| Crystal | Space group | Case | Theory | Remark | Result | experiment |
|---|---|---|---|---|---|---|
| Mn3CoNi8 | Pmmm | - | GGA-PBEsol | - | density 8.955 g/cm³; mean distance to the nearest neighbour 2.462 Å; lattice constant a 3.485 Å; lattice constant b 3.525 Å; lattice constant c 10.46 Å; mean distance from the Mn site to its 12 nearest neighbours 2.475 Å | - |
| tetragonal SeTe | P4/mmm | -2.25% uniaxial strain along [110], other dimensions held | PBEsol+SOC | doubtful | energy relative to the unstrained cell 5.401 meV/atom | - |
| trigonal As2Ga3P | P3m1 | - | PBE+D3 | - | mean electron mass 0.04 electron masses | - |
| K3CrF6 | Fm-3m | - | GGA-PBEsol | - | calculated band gap 2.41 eV | - |
| HfZrO4 | Cmmm | - | r²SCAN | doubtful | mean electron mass 0.89 electron masses | - |
| cubic F6HfZn | Fm-3m | -3.6% biaxial strain in the (110) plane | r²SCAN | - | calculated band gap 6.99 eV | - |
| CaVSi2 | Pnma | - | GGA-PBE | - | largest spin moment on one atom 0.000 μB | - |
| rhombohedral ordered Mg0.125Zn0.875O | R3m | -1% biaxial strain in the (10-10) plane | PET-OMAD-S (machine-learned potential) | - | volume 11.7 Å³ per atom | - |
| rhombohedral BiLi2O6Sb | R3 | - | PET-OMAD-S+D3(BJ) (machine-learned potential) | - | shear modulus (Hill average) 31.29 GPa; Young's modulus (Hill average) 82.91 GPa; elastic constant C11 202.9 GPa; elastic constant C12 89.96 GPa; elastic constant C13 24.63 GPa; elastic constant C33 98.96 GPa | - |
| orthorhombic sodium lanthanum titanate | Amm2 | +3.6% shear strain between [010] and [001] | GGA-PBE | - | mean distance to the nearest neighbour 2.038 Å; shortest distance from Ti to its first shell of neighbours 1.854 Å; longest distance from Ti to its first shell of neighbours 2.143 Å | - |
| In3Al3N5P | P3m1 | -0.75% biaxial strain in the (0001) plane | r2SCAN0 | - | calculated smallest direct gap 0.448 eV | - |
| tetragonal HfO6Pb2Zr | P4/mmm | - | SevenNet-0 (machine-learned potential) | - | energy of formation -2.49 eV per atom | - |
| monoclinic Ge3SeSnTe3 | Cm | -2% biaxial strain in the (001) plane | GGA-PBE | - | lattice constant a 13.92 Å; lattice constant b 4.147 Å; lattice constant c 7.793 Å; density 6.034 g/cm³; mean distance to the nearest neighbour 2.794 Å; shortest distance from Te to its first shell of neighbours 2.812 Å | - |
| tetragonal LuO8Si2Ta | I-4 | -1.2% biaxial strain in the (001) plane | MACE-MPA-0+D3(BJ) (machine-learned potential) | - | volume 9.7 Å³ per atom | - |
| rhombohedral FePt3Zr2 | R-3m | +5.4% shear strain between [0001] and [1-100] | GGA-PBEsol | doubtful | net moment 0.30 μB per atom | - |
| calcite-type scandium borate | R-3c | - | GGA-PBEsol | - | density 3.454 g/cm³; mean distance to the nearest neighbour 1.531 Å; lattice constant a 4.765 Å; lattice constant c 15.22 Å; mean distance from the Sc site to its 6 nearest neighbours 2.121 Å | density 3.47 g/cm³ (calcite, X-ray), a = 4.754, c = 15.277 Å (powder, X-ray diffraction at ambient conditions) |
| TiTaSi2 | P-6m2 | +2.4% uniaxial strain along [001] | LDA (VWN) | - | density of states within about 0.2 eV of the Fermi level 0.478 states/eV per atom; mean Fermi velocity 5.791 10⁵ m/s | - |
| monoclinic PZT 50/50 | P2_1/c | - | GGA-PBE | doubtful: it includes the strain energy of another functional's geometry | energy of formation -2.40 eV per atom | - |
| hexagonal MoSe8V3 | P-6m2 | - | rVV10 | - | net moment 0.23 μB per atom | - |
| hexagonal dicobalt silicide | P6_3/mmc | at 3 GPa | LDA | - | density of states within about 0.2 eV of the Fermi level 0.982 states/eV per atom | - |
| defect chalcopyrite HgGa2Se4 | I-4 | -2% biaxial strain in the (001) plane | r²SCAN | - | lattice constant a 5.695 Å; lattice constant c 11.09 Å; density 6.056 g/cm³; mean distance to the nearest neighbour 2.454 Å; shortest distance from Ga to its first shell of neighbours 2.418 Å; longest distance from Ga to its first shell of neighbours 2.427 Å | unstrained HgGa2Se4 (defect chalcopyrite, I-4): a = 5.715, c = 10.78 Å (298 K); unstrained HgGa2Se4 (tetragonal, I-4): density 6.1 g/cm³ |
| NaSbSeTe | - | nanosheet, +2.4% uniaxial strain along a shortest lattice vector, other dimensions held | GGA-PBEsol | - | mean distance to the nearest neighbour 2.757 Å; height between the outermost atoms 9.480 Å; shortest distance from Na to its first shell of neighbours 3.035 Å; longest distance from Na to its first shell of neighbours 3.253 Å | - |
| monoclinic GeNi3PtSi3 | Pm | +0.8% biaxial strain in the (001) plane | rVV10 | - | volume 13.9 Å³ per atom | - |
| trigonal zirconium diselenide | P-3m1 | -2% uniaxial strain along [1-100] | PBE+D3(BJ) | - | mean transverse strain 0.311 % | - |